Computed values

tetragonal HfWO₄ (space group #123) was studied in BLYP, where its θ_D^el equals 473.0 K. Within DFT (PBEsol), monoclinic IrCoSi (space group #6) is found to have an average volume per atom of 12.0 Å³ per atom. hexagonal ordered AlSe₀.₅S₀.₅ (space group #187) (-1.5% biaxial strain in the (0001) plane) was studied in HSE06 hybrid DFT, where its calculated smallest valence-to-conduction band gap at the same k-point equals 3.076 eV. Within DFT (PBEsol), tetragonal ThRu₂Ge₂ (space group #139) is found to have an average volume per atom of 17.8 Å³ per atom. Within DFT (PBEsol), monoclinic Mg₆TeS₂Se₃ (space group #5) is found to have an average volume per atom of 25.9 Å³ per atom. trigonal NbSi₇C₈ (space group #156) (+1.5% biaxial strain in the (0001) plane) was studied in GFN1-xTB (tight binding), where its N(E) within ~0.4 eV of E_F equals 0.199 states/eV per atom. rhombohedral TlBiS₂ (space group #166) (at 0.5 GPa) was studied in r2SCAN meta-GGA, where its calculated smallest valence-to-conduction band gap at the same k-point equals 0.687 eV. In experiments on TlBiS2 (R-3m) at ambient pressure, the band gap is 0.4 eV. Within rev-vdW-DF2, hexagonal TiB₂ (space group #191) (on the lattice of HfB2) is found to have a N(E) within ~0.2 eV of E_F of 0.156 states/eV per atom and an average Fermi velocity of 4.217 10⁵ m/s. Within MACE-MPA-0 (machine-learned potential), L12 La₃In (space group #221) (-1% biaxial strain in the (110) plane) is found to have an average volume per atom of 32.2 Å³ per atom. In experiments on unstrained La3In (Pm-3m), the volume is 32.88 Å³/atom (diffraction). Within HSE06 hybrid DFT, tetragonal ordered InP₀.₅Sb₀.₅ (space group #115) (on the lattice of In2PAs) is found to have a calculated E_g of 0.49 eV. Within MS2, tetragonal RuCu (space group #123) is found to have a N(E) within ~0.2 eV of E_F of 1.286 states/eV per atom and an average Fermi velocity of 3.814 10⁵ m/s. trigonal Bi₂Te (space group #164) was studied in GFN1-xTB (tight binding), where its average volume per atom equals 31.5 Å³ per atom. cubic perovskite CaHfO3 (space group Pm-3m) was studied in MACE-MPA-0 (machine-learned potential), where its average volume per atom equals 13.8 Å³ per atom. trigonal Sn₂Si₃Ge₄C (space group #156) was studied in SevenNet-l3i5 (machine-learned potential), where its average volume per atom equals 22.3 Å³ per atom. Within EAM (force field), Co2Ni3Cu2 (space group R3m) is found to have an average volume per atom of 11.2 Å³ per atom. Within DFT (PBE), orthorhombic TiTaSi₂ (space group #47) (remark: without LO-TO splitting) is found to have a highest optical phonon frequency at Γ of 391 cm-1. A two-dimensional crystal of SnPtS₄ was studied in LDA (VWN), where its calculated E_g equals 1.13 eV. rhombohedral CsGeCl₃ (space group #160) (-0.75% uniaxial strain along [1-100]) was studied in rSCAN, where its total energy per atom referenced to zero strain equals 0.166 meV/atom and its σ_uniaxial (tensile > 0) equals -0.118 GPa. Within PET-OMAD-S (machine-learned potential), Be2RuPt (space group P4/mmm) (remark: without LO-TO splitting) is found to have a highest optical phonon frequency at Γ of 498 cm-1. rhombohedral Tl₄C₃ (space group #166) was studied in r2SCAN meta-GGA, where its calculated E_g equals 0.00 eV. rhombohedral ordered Cs₀.₅K₀.₅Cl₀.₅I₀.₅ (space group #160) (+1.12% shear strain between [1-100] and [0001]) was studied in DFT (PBE), where its mean nearest-neighbour distance equals 3.425 angstrom, its minimum first-shell distance around K equals 3.320 angstrom and its maximum first-shell bond length around potassium equals 3.568 angstrom. Within HSE06@PBE, tetragonal Hf₂N₂O (space group #139) (at 4.5 GPa) is found to have a calculated smallest valence-to-conduction band gap at the same k-point of 3.521 eV. Within DFT (PBEsol), Pb3SnTi2O9 (space group P4/mmm) is found to have a heat of formation of -2.04 eV atom⁻¹. Within DFT (PBE), tetragonal Sr₂RuNbO₆ (space group #123) (+1% biaxial strain in the (001) plane) is found to have a net spin moment of 0.12 Bohr magnetons per atom. hexagonal Ti₆BSn₂ (space group #189) was studied in WC+SOC, where its N(E) within ~0.2 eV of E_F equals 0.671 states/eV per atom. Within RPBE, monoclinic Pd₂GeBi (space group #8) (at 2.5 GPa) is found to have a N(E) within ~0.2 eV of E_F of 0.341 states/eV per atom. orthorhombic ZrTaSi₂ (space group #26) was studied in DFT (PBEsol), where its calculated E_g equals 0.00 eV. Within optB88-vdW, tetragonal CaO₂ (space group #139) is found to have an average volume per atom of 12.4 Å³ per atom. Within revPBE, rhombohedral LaGaO₃ (space group #167) is found to have a calculated E_g of 3.28 eV. Measurements on LaGaO3 (Pnma) find a band gap of 4.4 eV. Within DFT (PBEsol), vacancy-ordered double perovskite Cs₂PdI₆ (-2% uniaxial strain along [110]) is found to have a total energy per atom referenced to zero strain of 0.396 meV/atom and a σ_uniaxial (tensile > 0) of -0.298 GPa. Within DFT (PBE), tetragonal Ba₂AlAsSe₆ (space group #123) is found to have a N(E) within ~0.2 eV of E_F of 0.676 states/eV per atom. Within revTPSS, orthorhombic ordered Ta₀.₅Nb₀.₅MoAl₆ (space group #47) (-3.6% uniaxial strain along [100]) is found to have a N(E) within ~0.4 eV of E_F of 0.334 states/eV per atom.